[PET-OMat-S (machine-learned potential)] ordered Zr0.25Ti0.75FeH [Fmm2, No. 42]: volume per atom = 10 Å³/atom
[SevenNet-l3i5 (machine-learned potential)] Sc4Ru3Si [P4/mmm]: volume per atom = 17 Å³/atom
[PET-OMAD-S (machine-learned potential)] AgSn [I4/m, No. 87]: volume per atom = 22 Å³/atom
[PET-MAD-S 1.6 (machine-learned potential)] Cs4Li3AgTi2Te8 [C2, No. 5]: volume per atom = 37 Å³/atom
[r2SCAN+SOC] L12 TaRh3: volume per atom = 14 Å³/atom; vs experimental value: volume 14.38 Å³/atom (diffraction)
[DFT-r2SCAN] ScIrO4 [P2_1/c, No. 14]: volume per atom = 11 Å³/atom
[DFT-r2SCAN] Ru4Ga [I4/m, No. 87]: volume per atom = 14 Å³/atom
[DFT-PBEsol] ordered Hf1.5Zr0.5Pt2GaBi [C2, No. 5]: volume per atom = 21 Å³/atom
[DFT-r2SCAN] MgSc3Fe2 [P4/mmm]: volume per atom = 18 Å³/atom
[DFT-PBEsol] MgLaCuAs2 [P3m1, No. 156]: volume per atom = 22 Å³/atom
[r2SCAN+D3(BJ)+SOC] ordered Mg0.5Cd0.5Te0.5Se0.5 [Cc, No. 9]: volume per atom = 30 Å³/atom
[DFT-PBEsol] K2AgBr5 [I4mm]: volume per atom = 32 Å³/atom
[PET-MAD-S 1.6 (machine-learned potential)] Sc3AsS [P2_1/m, No. 11]: volume per atom = 20 Å³/atom
[DFT-r2SCAN] LaInSe2 [R-3m, No. 166]: volume per atom = 32 Å³/atom
[DFT-PBEsol] WTiSi2 [Pmn2_1, No. 31]: volume per atom = 14 Å³/atom
[PET-MAD-S 1.6 (machine-learned potential)] Sn3Si2CGe4 [C2]: volume per atom = 22 Å³/atom
[DFT-HSE06] CuCd2InS4 [I-42m]: volume per atom = 24 Å³/atom
[DFT-r2SCAN] NiPd7B4 [Cm, No. 8]: volume per atom = 12 Å³/atom
[HSE06+D3] In3Ga3SSe5 [Cm, No. 8]: volume per atom = 27 Å³/atom
[DFT-PBEsol] BaIrRhSi2 [I-4m2, No. 119]: volume per atom = 20 Å³/atom
[DFT-r2SCAN] LaScNiS3 [P2_1/m, No. 11]: volume per atom = 20 Å³/atom
[PET-OMat-S (machine-learned potential)] IrCo [I41/amd]: volume per atom = 13 Å³/atom
[HSEsol] BaRh3Ge2 [P6/mmm, No. 191]: volume per atom = 18 Å³/atom
[DFT-PBEsol] Y2ScInN4 [Pmm2]: volume per atom = 13 Å³/atom
[DFT-PBEsol] ThSi2 [P6/mmm]: volume per atom = 20 Å³/atom; vs experimental value: volume 20.38 Å³/atom (diffraction)
[SG4] WTa2Ru5 [Fmm2, No. 42]: volume per atom = 15 Å³/atom
[DFT-HSE06] ordered Cs0.5Rb0.5NbN2 [F-43m, No. 216]: volume per atom = 22 Å³/atom
[DFT-PBEsol] Ag2In3Bi [Fmm2, No. 42]: volume per atom = 23 Å³/atom
[MACE-MPA-0 (machine-learned potential)] Ti4NbMo3Fe4 [P2/m, No. 10]: volume per atom = 15 Å³/atom
[DFT-r2SCAN] Ti2Co3Pt3 [R-3m] (remark: doubtful): volume per atom = 14 Å³/atom
[DFT-r2SCAN] Ti2IrRh [Cmcm, No. 63]: volume per atom = 15 Å³/atom
[MACE-MPA-0+D3(BJ) (machine-learned potential)] ordered GaSe0.5S0.5 [R3m, No. 160]: volume per atom = 23 Å³/atom